DFT results

At the r2SCAN meta-GGA level, Zn$_{3}$Mo$_{2}$N$_{4}$ (R$\bar{3}$m, no. 166) shows an average volume per atom of 10.4 Å^3/atom. According to r2SCAN+rVV10, the (103) surface of InSn3Sb (Imma) has an electron work function of 4.26 eV. According to r2SCAN+U, CoMnF6 (P-1) has a theoretical E$_{g}$^dir of 1.49 eV. At the r2SCAN+rVV10 level, Si3S4 (I-4) shows a total magnetic moment per atom of 0.00 μ_B/atom. At the G0W0 with spin-orbit coupling level, ZrTaN$_{3}$ (Ibca, no. 73) shows a theoretical VBM–CBM gap of 1.98 eV. According to r2SCAN meta-GGA, CoNiAl3 (P3m1) has a D$_{calc}$ of 4.92 g/cm^3, an atomisation energy per atom of 4.52 eV atom⁻¹ and an electronic DOS g(E$_{F}$) of 0.519 per eV per atom. At the r2SCAN meta-GGA level, Pd$_{6}$Cu$_{2}$Au (P4$_{2}$/mnm, no. 136) shows a D$_{calc}$ of 12.23 g/cm^3, a formation energy with respect to competing phases of 12 meV/atom, an atomisation energy per atom of 4.05 eV atom⁻¹ and an electronic DOS g(E$_{F}$) of 0.82 per eV per atom. At the r2SCAN meta-GGA level, dimolybdenum carbide (Pbcn, no. 60) shows a bulk modulus K of 308 GPa. When Mo2C (Pbcn) is measured, the bulk modulus is 307 GPa (by high-pressure x-ray diffraction). At the r2SCAN+rVV10 level, PbHfSe3 (Pnma) shows an average volume per atom of 26.7 Å^3/atom. According to r2SCAN+U, Sr2CoPdO4 (P4/mmm) has a total magnetic moment per atom of 0.00 μ_B/atom. At the r2SCAN+rVV10 level, BiSnGeO$_{5}$ (P1, no. 1) shows an average volume per atom of 12.6 Å^3/atom. At the r2SCAN meta-GGA level, Ni$_{3}$Mo$_{2}$N$_{4}$ (C2/m, no. 12) shows a ΔH$_{f}$ of -0.03 eV atom⁻¹. According to r2SCAN meta-GGA, Sr2LaAlO5 (Pbcm) has a ΔH$_{f}$ of -3.33 eV atom⁻¹. At the r2SCAN+rVV10 level, LaHfO$_{2}$(AsO$_{4}$) (P$\bar{1}$, no. 2) (nonmagnetic calculation) shows an average volume per atom of 12.7 Å^3/atom. According to r2SCAN, contact part, La$_{12}$Fe$_{6}$Sn (Im$\bar{3}$, no. 204) (element: Fe) has a Fermi contact field at the iron nucleus of 14.0 T. At the r2SCAN+rVV10 level, Li5InTe4 (P-42m) shows a D$_{calc}$ of 4.09 g/cm^3, a formation energy with respect to competing phases of 80 meV/atom and an atomisation energy per atom of 3.00 eV atom⁻¹.